{"compound": "fluorite-type cobalt disilicide", "experiment": "volume = 12.87 Å³/atom (diffraction)", "method": "PBE", "mean atomic volume [Å^3/atom]": 12.9}